Q: What does HLE17 give for cubic perovskite CsMnCl<sub>3</sub>?
A: The largest spin moment on one atom is 4.578 μB.

In experiments on unstrained LiLa2RuO6 (P21/c), the ordered moment is 2.2 μB (for Ru, give or take 0.2, by neutron diffraction).
Task: estimate the DFT (r2SCAN) result for double perovskite LiLa<sub>2</sub>RuO<sub>6</sub> (-1% uniaxial strain along [100]).
Answer: largest spin moment on one atom 2.011 μB, energy relative to the unstrained cell 0.634 meV/atom and uniaxial stress, positive in tension -1.496 GPa

Q: What does HSE06+D3(BJ) give for V2Pt3S4Se6 in P3m1?
A: The largest spin moment on one atom is 1.366 μB.

Measurements on MnO2 (P42/mnm) find an ordered moment of 2.34 μB (rutile, for Mn, neutron scattering).
Q: What does r2SCAN+SOC give for beta-MnO<sub>2</sub> in P4<sub>2</sub>/mnm?
A: The largest spin moment on one atom is 2.682 μB and the largest orbital moment on one atom, in size is 0.017 μB.

Q: What does DFT (r2SCAN) give for InFeGaF6 in C2 (spins up-up-down-down)?
A: The largest spin moment on one atom is 3.465 μB and the energy relative to the parallel start is -0.04 meV per Fe atom.

Task: estimate the hybrid DFT (HSE06) result for MgCrSi<sub>4</sub>O<sub>10</sub> in P4/ncc.
Answer: largest spin moment on one atom 3.308 μB

Q: What does RS-DDH give for ZrVSi<sub>2</sub>O<sub>7</sub> in C2 (spins alternating (110) planes)?
A: The largest spin moment on one atom is 2.658 μB.

Q: What does optPBE-vdW give for LiTiCoSn in F-43m (on the lattice of LiTiRhSn)?
A: The largest spin moment on one atom is 0.000 μB, the Poisson's ratio (Hill average) is 0.255, the longitudinal speed of sound in a polycrystal is 4.691 km/s, the transverse speed of sound in a polycrystal is 2.690 km/s and the elastic Debye temperature is 355.2 K.

Task: estimate the DFT (PBEsol) result for neptunium silicide (NpSi<sub>2</sub>) in C2/c (+1.5% biaxial strain in the (001) plane) (remark: doubtful: the result may have an error that comes from the set-up or the analysis).
Answer: largest spin moment on one atom 3.369 μB

In experiments on Rb2MnCl4 (I4/mmm), the ordered moment is 4.4 μB (tetragonal, for Mn, 4.2 K).
Task: estimate the TASK result for rubidium manganese chloride (Rb<sub>2</sub>MnCl<sub>4</sub>) in I4/mmm.
Answer: largest spin moment on one atom 4.622 μB

Task: estimate the hybrid DFT (HSE06) result for HgMnSSe in Cm.
Answer: largest spin moment on one atom 4.526 μB

Task: estimate the AM05 result for cesium sodium manganese hydride (Cs<sub>2</sub>NaMnH<sub>6</sub>) in P-3m1 (+3% biaxial strain in the (0001) plane, other dimensions held).
Answer: largest spin moment on one atom 1.598 μB, energy relative to the unstrained cell 3.101 meV/atom and mean in-plane stress, positive in tension 0.806 GPa

Task: estimate the DFT (r2SCAN) result for iridium fluoride (IrF<sub>4</sub>) in Fdd2 (at 5 GPa).
Answer: largest spin moment on one atom 0.694 μB

Task: estimate the PBEsol+SOC result for sodium manganese fluoride (Na<sub>2</sub>MnF<sub>6</sub>) in P-31m (spins ferromagnetic).
Answer: largest spin moment on one atom 2.688 μB and largest orbital moment on one atom, in size 0.025 μB

Q: What does hybrid DFT (HSE06) give for strontium cobalt antimonide (SrCoSb) in P6<sub>3</sub>/mmc (on the lattice of SrPdSb)?
A: The largest spin moment on one atom is 2.051 μB.

Task: estimate the hybrid DFT (HSE06) result for Pr<sub>2</sub>Fe<sub>2</sub>O<sub>3</sub>Se<sub>2</sub> in I4/mmm (-1.5% biaxial strain in the (001) plane).
Answer: largest spin moment on one atom 3.256 μB